{"formula": "6H-SiC", "sg": "P63mc", "xc": "r²SCAN", "electronic permittivity": 6.61, "ionic permittivity": 3.32, "refractive index": 2.57, "birefringence": 0.039, "reflectance below the gap": 0.193, "electronic polarisability [Å³ per formula unit]": 3.21, "observed": "electronic permittivity = 6.7 (6H, 300 K), refractive index = 2.6 (6H, visible range), size of the birefringence = 0.043 (6-layer polytype, at 589 nm, Thibault's sodium-light value)"}
{"formula": "Rb2Pd3S4", "sg": "Fddd", "xc": "HSE", "electronic permittivity": 5.50, "refractive index": 2.34, "birefringence": 0.473, "reflectance below the gap": 0.162, "electronic polarisability [Å³ per formula unit]": 32.2}
{"formula": "double perovskite CaMnTi2O6", "sg": "P42mc", "xc": "r2SCAN+U and HSE06", "electronic permittivity": 5.25, "ionic permittivity": 71.8, "refractive index": 2.29, "birefringence": 0.029, "reflectance below the gap": 0.154, "electronic polarisability [Å³ per formula unit]": 15.1}
{"formula": "HfOSe", "sg": "P213", "xc": "HSE", "electronic permittivity": 7.16, "refractive index": 2.67, "birefringence": 0.000, "reflectance below the gap": 0.208, "electronic polarisability [Å³ per formula unit]": 7.85}
{"formula": "monoclinic MnTiVSe2S2", "sg": "Cm", "xc": "HSE", "electronic permittivity": 11.7, "refractive index": 3.43, "birefringence": 0.770, "reflectance below the gap": 0.300, "electronic polarisability [Å³ per formula unit]": 25.1}
{"formula": "monoclinic ZrSnGe2O7", "sg": "C2", "xc": "r²SCAN", "remark": "has imaginary modes", "electronic permittivity": 4.21, "refractive index": 2.05, "birefringence": 0.106, "reflectance below the gap": 0.119, "electronic polarisability [Å³ per formula unit]": 18.6, "highest polar longitudinal frequency [cm-1]": 912}
{"formula": "cubic Rb3FeF6", "sg": "Fm-3m", "xc": "r2SCAN+U and HSE06", "remark": "has imaginary modes", "electronic permittivity": 2.07, "refractive index": 1.44, "birefringence": 0.000, "reflectance below the gap": 0.032, "electronic polarisability [Å³ per formula unit]": 11.8, "highest polar longitudinal frequency [cm-1]": 544}
{"formula": "cubic Li9NS3", "sg": "Pm-3m", "xc": "HSE", "electronic permittivity": 4.09, "refractive index": 2.02, "birefringence": 0.000, "reflectance below the gap": 0.114, "electronic polarisability [Å³ per formula unit]": 20.0}